Compound & Space group & System & Functional & Remark & Highest Γ-point phonon frequency [cm⁻¹] & measured \\
\hline
Zn2Hg2BeSe5 & I-4m2, #119 & under uniaxial strain of +2.4% in the [100] direction & HSE06 hybrid DFT & without LO-TO splitting & 470 & - \\
Bi3YO4Se2 & Amm2, #38 & - & DFT (PBEsol) & without LO-TO splitting & 520 & - \\
ScSBr & C2/m, #12 & - & HSE06+D3 & without LO-TO splitting & 345 & - \\
ThCs2Br2I4 & C2/m, #12 & - & r2SCAN meta-GGA & without LO-TO splitting & 188 & - \\
MnLa2O2 & I4/mmm, #139 & - & r2SCAN meta-GGA & not the ground state; doubtful: it relaxed to a cell whose proportions differ from the given one's by over 8%; without LO-TO splitting & 421 & - \\
GaAlN2 & I-42d & -2.25% biaxial strain in the (001) plane, other dimensions held & PET-OMat-S (machine-learned potential) & without LO-TO splitting & 747 & - \\
Ca2SrNAs & P4/mmm, #123 & - & PET-MAD-S 1.6+D3(BJ) (machine-learned potential) & without LO-TO splitting & 357 & - \\
ZrBi2MgO6 & R-3, #148 & - & r2SCAN meta-GGA & without LO-TO splitting & 683 & - \\
aluminum phosphide & P4_2/mnm, #136 & (100) in-plane biaxial strain of -3% & DFT-LDA & without LO-TO splitting & 480 & - \\
InHfSc2C & P4/mmm, #123 & - & HISS+SOC & without LO-TO splitting & 567 & - \\
CdLiNaO2 & C2/m, #12 & (001) in-plane biaxial strain of +2.25% & DFT (PBEsol) & without LO-TO splitting & 536 & - \\
Sn2AgTe3 & Immm, #71 & under uniaxial strain of +2% in the [010] direction & DFT-LDA & without LO-TO splitting & 125 & - \\
ZrRb2Cl2I4 & C2/m, #12 & (001) in-plane biaxial strain of +1% & DFT (PBEsol) & without LO-TO splitting & 309 & - \\
2H-CuAlO2 & P63/mmc & -0.8% biaxial strain in the (10-10) plane & DFT (PBEsol) & without LO-TO splitting & 849 & unstrained CuAlO2 (delafossite, R-3m): highest zone-centre phonon = 767 cm⁻¹ (powder, Raman spectroscopy) \\
B2AsN & P-4m2 & +1% biaxial strain in the (001) plane & MACE-MPA-0 (machine-learned potential) & doubtful: it relaxed to a cell whose proportions differ from the given one's by over 8%; without LO-TO splitting & 771 & - \\
ordered In0.6Ga0.2Al0.2Sb & Cm, #8 & - & PET-OMat-S+D3(BJ) (machine-learned potential) & without LO-TO splitting & 302 & - \\